DFT results

compound, space group, system, functional, remark, highest-frequency Γ mode without LO–TO splitting [cm⁻¹], lab value
zinc-blende InP, F-43m, -, PBEsol, without LO-TO splitting, 296, "highest zone-centre phonon 306.9 cm⁻¹ (zinc blende (B3), confocal micro-Raman)"
calcite (CaCO₃), -, at 5 GPa, PBEsol, without LO-TO splitting, 1461, "CaCO3 (calcite, R-3c): highest zone-centre phonon 1440 cm⁻¹ (powder, film, micro-Raman)"
NiAs-type VP, -, -, PET-OMAD-S (machine-learned potential), without LO-TO splitting, 413, -
layered LiCoO2, R-3m, +1.5% biaxial strain in the (0001) plane, RPBE, without LO-TO splitting, 546, "unstrained LiCoO2 (rhombohedral layered, R-3m): highest zone-centre phonon 595 cm⁻¹ (Raman spectroscopy)"
TiAl2, Cmcm, -, PET-OMAD-S (machine-learned potential), without LO-TO splitting, 340, -
TaWCo6, P-6m2, -, r²SCAN, without LO-TO splitting, 313, -
B1 RbF, -, -, PBE, without LO-TO splitting, 134, highest zone-centre phonon 156 cm⁻¹ (far-infrared reflection)
K2S, Fm-3m, +2% uniaxial strain along [111], PBEsol, without LO-TO splitting, 167, -